compound  space group  case  theory  result  lab value
L21 MnFe2Si  -  uniaxial [001] strain of +1.5%  MS0  magnetic moment 0.75 μB per atom  unstrained MnFe2Si (Fm-3m): saturation moment per atom = 0.4625 μB (2 K, spontaneous magnetization)
BaRh2Zn  R-3m  -  MS-PBEl  formation energy -0.27 eV per atom  -
ordered LaW2Si0.5Ge1.5C  I4mm  -  hybrid DFT (HSE06)  density of states within about 0.4 eV of the Fermi level 0.296 states/eV per atom  -
lithium indium diselenide (LiInSe2)  R-3m  -  r2SCAN+rVV10  formation energy -0.99 eV per atom  -
Lu3ScB8  P6/mmm  biaxial ε∥ = -1%, (11-20) plane  hybrid DFT (HSE06)  calculated band gap 0.00 eV  -
ordered ScZr0.5Ti0.5Cu4  I4/mmm  lattice parameters set to Sc2ZrTiAg8 values  hybrid DFT (HSE06)  density of states within about 0.4 eV of the Fermi level 0.334 states/eV per atom; spin polarisation near the Fermi level 4.79 %; largest spin moment on one atom 1.234 μB  -
InAlPAs  Pmc21  -  hybrid DFT (HSE06)  calculated band gap 1.93 eV  -
ZrSn3O8  Cm  -  hybrid DFT (HSE06)  mean distance from Sn to its 6 nearest neighbours 2.077 Å; mean distance from Zr to its 6 nearest neighbours 2.109 Å  -
MoZn2Al  P4/mmm  -  r2SCAN+rVV10  density of states within about 0.2 eV of the Fermi level 0.545 states/eV per atom; mean Fermi velocity 3.833 10⁵ m/s  -
AuAg2Sn2Sb  R-3m  -  r2SCAN+SOC  density of states within about 0.2 eV of the Fermi level 0.487 states/eV per atom  -
Ta4CoSi  I422  -  DFT-LDA  formation energy -0.46 eV per atom  -
Sc2BiAs  R-3m  -  optB88-vdW  calculated band gap 0.00 eV  -